DFT results

r²SCAN run on Sc2Hf2Os3Pt (P4/mmm) finished: ΔE_f = -0.87 eV per atom
r2SCAN+rVV10 run on Pb(OH)2·H2O (P4bm) finished: ΔE_f = -1.03 eV per atom
r²SCAN run on LaNbSiH (P4/nmm) finished: ΔE_f = -0.71 eV per atom
r2SCAN+rVV10 run on Rb2SmScTe4 (R-3m) finished: ΔE_f = -1.54 eV per atom
r²SCAN run on Cs4CoS4 (P-421c) finished: ΔE_f = -0.97 eV per atom
r²SCAN run on MgAl2C2 (P63/mmc) finished: ΔE_f = 0.15 eV per atom
r²SCAN run on CsAuGa (P21/c) finished: ΔE_f = -0.12 eV per atom
r²SCAN run on Hf8Fe4B (Fd-3m) finished: ΔE_f = -0.09 eV per atom
r²SCAN run on SnTc2O6 (C2/m) finished: ΔE_f = -1.70 eV per atom
GGA-PBE run on zinc-blende LiCl finished: ΔE_f = -1.87 eV per atom [observed: LiCl (Fm-3m): formation enthalpy -408.5 kJ/mol (compiled standard enthalpy)]
r²SCAN run on KCd(NO2)3 (R3) finished: ΔE_f = -0.70 eV per atom
r2SCAN+U+rVV10 run on MnPoBr6 (C2) finished: ΔE_f = -0.80 eV per atom